PET-OMat-S (machine-learned potential) run on ordered InAs₀.₅Sb₀.₅ (P3m1) finished: volume = 33.1 Å³ per atom
r²SCAN+rVV10 run on rock-salt PbTe (Fm-3m) finished: volume = 34.2 Å³ per atom; vs measured: volume = 33.90 Å³/atom (diffraction)
revPBE run on Si5C3 (P-43m) finished: volume = 12.8 Å³ per atom
DFT-r2SCAN run on defect chalcopyrite CdIn2Se4 (I-4) finished: volume = 29.4 Å³ per atom
DFT-r2SCAN run on Ba2SrPbSn4O12 (I4/mmm) finished: volume = 13.8 Å³ per atom
DFT-PBEsol run on BaScO₂I (Cmcm) finished: volume = 23.5 Å³ per atom
PBE+D3 run on Sn₂ZnO₃ (P2₁/m) finished: volume = 17.7 Å³ per atom
DFT-PBE run on ordered Mg₀.₅CdZn₀.₅CoO₃ (Cm) finished: volume = 13.6 Å³ per atom
r²SCAN+D3(BJ)-ATM run on stannic sulfide (SnS₂) (P4₂/nmc) finished: volume = 26.1 Å³ per atom
DFT-PBEsol run on ordered W₀.₆Mo₀.₄ (Fmmm) finished: volume = 15.5 Å³ per atom
optB88-vdW run on ordered GeTe₀.₂₅Se₀.₇₅ (R3m) finished: volume = 25.3 Å³ per atom
DFT (LDA) run on YSc₃In₂N₆ (C2/m) finished: volume = 12.0 Å³ per atom
rigid-ion Morse (force field) run on TiSi2O6 (C2) finished: volume = 14.4 Å³ per atom
MACE-MPA-0 (machine-learned potential) run on Na₄SeSO₈ (F222) finished: volume = 14.0 Å³ per atom
MACE-MPA-0 (machine-learned potential) run on MnCoPdNi (Pmm2) finished: volume = 12.9 Å³ per atom
DFT-r2SCAN run on KBiPb (Imma) finished: volume = 35.9 Å³ per atom